Compound & Space group & System & Functional & Remark & Highest optical phonon frequency at Γ [cm-1] & expt. \\
\hline
Sn$_{3}$Si$_{2}$ & I4$_{1}$/amd, no. 141 & - & GFN1-xTB (tight binding) & without LO-TO splitting & 423 & - \\
YZr$_{2}$N$_{3}$ & I4/mmm, no. 139 & (001)-plane biaxial strain: -0.5% & GGA-PBEsol & without LO-TO splitting & 507 & - \\
zinc-blende gallium nitride & - & - & GGA-PBEsol & without LO-TO splitting & 534 & highest zone-centre phonon 552 cm⁻¹ \\
Sc$_{2}$PdAu$_{3}$ & P4mm, no. 99 & - & MACE-MPA-0 (machine-learned potential) & without LO-TO splitting & 217 & - \\